Crystal; Symmetry; Case; experiment; Method; Result
PtPd2Ni5Si8; Pm; -; -; GGA-PBEsol; "a 5.308 Å; b 3.390 Å; c-axis length 11.50 Å; theoretical density 7.434 g/cm³; mean distance to the closest neighbouring atom 2.315 Å; conventional unit cell angle β 90.26 degrees"
lanthanum aluminum germanide; I41md, tetragonal; -; volume = 23.23 Å³/atom (diffraction); GGA-PBE; volume 23.7 Å³ per atom
Zr2S3Se; P3m1, trigonal; -; -; LDA; enthalpy of formation -1.75 eV per atom
Fe4CdB4Pb; Cmmm, orthorhombic; at 8 GPa; -; GGA-PBE; volume 10.6 Å³ per atom
Al3PAs2; I-4m2; -; -; LDA; theoretical smallest valence-to-conduction band gap at the same k-point 1.697 eV
WS2; P63/mmc; +0.8% biaxial strain in the (0001) plane; unstrained WS2 (P63/mmc): volume = 17.68 Å³/atom (diffraction); PET-OMAD-S+D3(BJ) (machine-learned potential); volume 16.7 Å³ per atom
Pb2SnTiO6; P4mm; -1.5% biaxial strain in the (001) plane; -; GGA-PBE; "a 5.584 Å; theoretical density 7.878 g/cm³; mean distance to the closest neighbouring atom 2.049 Å; distance from titanium to the closest atom in its first coordination shell 1.739 Å; first-shell Ti bond distance (max.) 1.739 Å"
cadmium selenate; Cmcm, orthorhombic; -; -; r²SCAN; volume 14.3 Å³ per atom